Calculated properties

- yttrium chromium oxide (Y₃CrO₆) (No. 148): HSE06 calculated band gap 4.86 eV
- Ag₂BaSe₄Si (No. 121): HSE06 calculated band gap 1.20 eV [expt.: band gap = 1.83 eV (tetragonal)]
- ordered Mg₀.₄Cd₀.₂Zn₀.₄Te (No. 119): HSE06 calculated band gap 2.33 eV
- stannite-type CuInS₄Zn₂: DD-r2SCANH with spin-orbit coupling calculated band gap 2.25 eV
- K2CuSb (Cmcm): r2SCANh calculated band gap 1.83 eV
- Ca2PbSi3O9 (P-1): HSE06 calculated band gap 5.78 eV
- double perovskite Cl₆Cs₂MoNa: HSE06 calculated band gap 3.62 eV
- CsF₅OTiZn (No. 74): HSE06 calculated band gap 4.96 eV
- YAl3N4 (Cm): G0W0 with spin-orbit coupling calculated band gap 4.10 eV
- Sr3Si2As4 (C2/c): DD-RSH-CAM with spin-orbit coupling calculated band gap 1.62 eV
- rubidium thorium fluoride (RbThF₅) (No. 14): PBE0 calculated band gap 9.85 eV
- CdMoTeO6 (P-421m): DD-r2SCANH with spin-orbit coupling calculated band gap 5.09 eV [expt.: band gap = 3.59 eV (tetragonal)]
- rhombohedral BiFeO3 (R3c): r2SCANh calculated band gap 3.17 eV
- calcium manganese telluride (CaMnTe₂) (No. 115): HSE06 calculated band gap 3.15 eV
- strontium lanthanum telluride (SrLaTe₂) (No. 166): r2SCAN+rVV10 calculated band gap 0.00 eV
- AlCdSbSe (No. 160): HSE06 calculated band gap 1.27 eV
- alpha-AsGaO₄: HSE06 calculated band gap 5.44 eV
- cadmium manganese aluminum sulfide (CdMnAl₄S₈) (No. 81): HSE06 calculated band gap 4.01 eV
- Be4TeO7 (F-43m): DD-r2SCANH with spin-orbit coupling calculated band gap 5.41 eV
- magnesium cadmium sulfide (MgCd₂S₃) (No. 36): HSE06 calculated band gap 2.93 eV
- half-Heusler PtSbY: r²SCAN calculated band gap 0.46 eV [expt.: band gap = 0.16 eV (high-temperature resistivity)]
- CoScTe (F-43m): HSE06 calculated band gap 1.30 eV
- ordered In₀.₅Ga₀.₅As₀.₅P₀.₅ (No. 160): HSE06 calculated band gap 0.71 eV
- AsRuTe (No. 14): DD-r2SCANH with spin-orbit coupling calculated band gap 1.32 eV